[r²SCAN+rVV10] V2Ru3 (space group I4/mmm), Mn substituting for V, 1 in 10: density of states within about 0.4 eV of the Fermi level = 0.742 states/eV per atom, spin polarisation near the Fermi level = 6.98 %, net spin moment of the cell = 4.511 μB, largest spin moment on one atom = 3.628 μB
[vdW-DF-cx] hexagonal Ni7W (space group P-6m2), cobalt on the nickel site (Co_Ni) (site 3 of 3), 1 out of 21: density of states within about 0.4 eV of the Fermi level = 1.340 states/eV per atom
[GGA-PBEsol] orthorhombic Au3Bi2Sb (space group Cmcm) (remark: without LO-TO splitting): highest zone-center phonon = 165 cm⁻¹
[vdW-DF2] L12 FeNi3 (space group Pm-3m), molybdenum on the nickel site (Mo_Ni), 1 out of 24 (remark: doubtful): density of states within about 0.4 eV of the Fermi level = 1.032 states/eV per atom, spin polarisation near the Fermi level = -51.48 %, net spin moment of the cell = 33.27 μB, largest spin moment on one atom = 2.728 μB
[LDA] BiSO (space group I4/mmm), (100) surface, 5.9 Å film: work function = 4.26 eV
[GGA-PBEsol] cubic O6Ra2SbSc (space group Fm-3m): mean electronic relative permittivity = 4.695, long-wavelength refractive index (mean over directions) = 2.167, birefringence (extraordinary less ordinary index) = 0.000
[GGA-PBEsol] orthorhombic GaN2Ti4 (space group Cmcm): bulk modulus = 197 GPa
[HSEsol] RbCrSe2 (space group P-3m1), (11-20) surface, 7.6 Å film: largest spin moment on one atom = 3.285 μB
[MACE-MPA-0 (machine-learned potential)] tetragonal CFeGaMn2 (space group P4/mmm), neutral iron vacancy defect (Vac_Fe), supercell size: 30 atoms, reference: pure elements: formation energy = 1.00 eV
[HSE06] tetragonal Cr5W4 (space group I4/mmm): density of states within about 0.2 eV of the Fermi level = 0.371 states/eV per atom
[r²SCAN] tetragonal Mo2TaVW4 (space group P-4m2), zirconium on the tantalum site (Zr_Ta), 1 out of 4: lattice constant a = 4.469 Å, lattice constant c = 6.326 Å, mean distance from the doped site to its 8 nearest neighbours = 2.778 Å, change in volume per atom = 0.518 %
[r²SCAN] hexagonal CuMg14Nb (space group P-6m2), neutral interstitial hydrogen atom (H_i), supercell size: 48 atoms, reference: pure elements: formation energy = -0.33 eV
[r²SCAN] orthorhombic Co2IrNi3Rh2 (space group Fmmm): density of states within about 0.4 eV of the Fermi level = 0.950 states/eV per atom, spin polarisation near the Fermi level = -33.26 %, largest spin moment on one atom = 2.141 μB, energy of mixing from IrRh2Ni5 and IrRh2Co5 in the I4/mmm structure = -25.41 meV/atom
[HSE06+D3] orthorhombic F2NP (space group Cmc21) (remark: doubtful: two programs disagree under rVV10): lattice constant a = 8.505 Å, lattice constant b = 5.253 Å; vs expt.: a = 8.69, b = 5.38, c = 4.86 Å (diffraction, on the paper's own axes)
[HSE06] trigonal Ni6Sc2Si (space group P-3m1) (remark: doubtful: it includes the strain energy of another functional's geometry): formation energy = -0.51 eV per atom
[HSE06] ZrTiFe2 (space group P4/mmm), Mg substituting for Ti, 1 in 8: density of states within about 0.4 eV of the Fermi level = 0.167 states/eV per atom
[GGA-PBEsol] scheelite-type lanthanum arsenate, tin on the arsenic site (Sn_As), 1 out of 4: net spin moment of the cell = 1 μB, largest spin moment on one atom = 0.111 μB
[PBEsol+DMFT] (0001)-oriented rhombohedral GeNiO3 surface (space group R-3), film thickness 4.5 Å: largest lasting moment of a d shell in the paramagnet = 1.893 μB, largest instantaneous moment of a d shell = 1.928 μB
[HSE06] tetragonal CNNbTi (space group I41md): density of states within about 0.2 eV of the Fermi level = 0.265 states/eV per atom
[GGA-PBEsol] cubic silver tetracyanoborate (space group P-43m), zinc on the nitrogen site (Zn_N), 1 out of 16 (remark: doubtful): calculated widest gap near the Fermi level = 1.178 eV
[GGA-PBEsol] (110)-oriented cubic AlCoNbNi surface (space group F-43m), film thickness 8.3 Å: magnetic moment = 0.00 μB per atom
[LDA] Cr4SnS8 (space group F-43m), (001) surface, 5.0 Å film (remark: doubtful: it includes the strain energy of another functional's geometry): surface energy = 0.58 J/m²
[WC] rhombohedral Sb2Te3 (space group R-3m): calculated gap between filled and empty levels = 0.094 eV
[r²SCAN+SOC] (010)-oriented monoclinic La3PSe2 surface (space group C2/m), film thickness 12.7 Å: work function = 2.46 eV